Computed values

Within WC, a sheet of PdTe2 (remark: doubtful) is found to have a hole mass (harmonic mean over directions) of 1.155 m_e.
Within DFT (r2SCAN), ordered Mg0.875Zn0.125O (space group P2/m) is found to have a hole mass (harmonic mean over directions) of 2.361 m_e.
A sheet of MoTe2 (+0.5% equibiaxial in-plane strain) was studied in DFT (LDA), where its hole mass (harmonic mean over directions) equals 0.662 m_e, its energy relative to the unstrained cell equals 0.643 meV/atom and its mean in-plane stress, positive in tension equals 0.575 N/m.
LuAgTa4O12 (space group P-1) was studied in DFT (PBEsol) (remark: doubtful), where its hole mass (harmonic mean over directions) equals 1.772 m_e.
Within DFT (PBE), 3R-MoS2 (space group R3m) is found to have a hole mass (harmonic mean over directions) of 0.681 m_e. Measurements on MoS2 (2H, P63/mmc) find a hole mass of 0.8 m_e (in the basal plane, 20 K, ARPES).
Within DFT (r2SCAN), Cs2GeCl6 (space group Fm-3m) (remark: doubtful) is found to have a hole mass (harmonic mean over directions) of 2.089 m_e.
Within DFT (PBEsol), a sheet of CdBr2 is found to have a hole mass (harmonic mean over directions) of 0.806 m_e.
Within SCAN, SrAl2SnO6 (space group I-42m) is found to have a hole mass (harmonic mean over directions) of 1.247 m_e.
Within DFT (PBE), LuYSc2O6 (space group P4/mmm) (remark: doubtful) is found to have a hole mass (harmonic mean over directions) of 0.649 m_e.
Within DFT (PBE), ordered Sc0.6In0.2Al0.2N (space group R3m) (uniaxially strained by -2% along [1-100]) is found to have a hole mass (harmonic mean over directions) of 0.564 m_e, an energy relative to the unstrained cell of 4.765 meV/atom and a uniaxial stress, positive in tension of -6.761 GPa.
Within DFT (PBEsol), ordered InGa0.5Al0.5Se3 (space group Cm) is found to have a hole mass (harmonic mean over directions) of 0.667 m_e.
InGaO3 (space group R3c) (+3% biaxial (0001) strain at constant perpendicular cell length) was studied in DFT (PBEsol) (remark: doubtful), where its hole mass (harmonic mean over directions) equals 1.712 m_e.
Within PW91, a sheet of ordered GaTeCl0.5I0.5 is found to have a hole mass (harmonic mean over directions) of 0.392 m_e.
LaLuAl2O6 (space group P-3m1) was studied in DFT (PBE), where its hole mass (harmonic mean over directions) equals 1.753 m_e.
Zr3GeO8 (space group C2/m) (constrained to the Sn3GeO8 lattice) was studied in MS2, where its hole mass (harmonic mean over directions) equals 2.092 m_e.
Within r²SCAN+D3(BJ), ordered Ga0.625Al0.375Se (space group P3m1) (under biaxial strain of +2% in the (0001) plane) is found to have a hole mass (harmonic mean over directions) of 0.385 m_e, an energy relative to the unstrained cell of 7.345 meV/atom and a mean in-plane stress, positive in tension of 2.314 GPa.
PbSnP2 (space group P3m1) was studied in PBE+D3(BJ), where its hole mass (harmonic mean over directions) equals 0.401 m_e.
Within PW91, rocksalt GaN (space group Fm-3m) is found to have a hole mass (harmonic mean over directions) of 0.632 m_e. When GaN (wurtzite, P63mc) is measured, the hole mass is 0.8 m_e (approximate).
ordered In0.5GaAl0.5O3 (space group R3) (uniaxially strained by +1% along [0001]) was studied in DFT (PBEsol) (remark: doubtful), where its hole mass (harmonic mean over directions) equals 1.429 m_e.
Na2SiO3 (space group Cmc2_1) (under biaxial strain of +2% in the (010) plane) was studied in DFT (PBEsol) (remark: doubtful), where its hole mass (harmonic mean over directions) equals 3.234 m_e.
BiIn2GaO6 (space group R3) was studied in DFT (PBE), where its hole mass (harmonic mean over directions) equals 2.135 m_e, its shear modulus (Hill average) equals 50.24 GPa, its Young's modulus (Hill average) equals 133.5 GPa, its elastic constant C11 equals 233.0 GPa and its elastic constant C12 equals 125.8 GPa.
GaAl2P3 (space group P3m1) was studied in PBEsol+D3, where its hole mass (harmonic mean over directions) equals 0.290 m_e.
Within DFT (PBEsol), a sheet of BiSbTe3 (remark: doubtful) is found to have a hole mass (harmonic mean over directions) of 0.474 m_e.
Within DFT (r2SCAN), rhombohedral LaAlO3 (space group R-3c) (+3% biaxial (0001) strain at constant perpendicular cell length) is found to have a hole mass (harmonic mean over directions) of 1.109 m_e, an energy relative to the unstrained cell of 27.92 meV/atom and a mean in-plane stress, positive in tension of 13.24 GPa.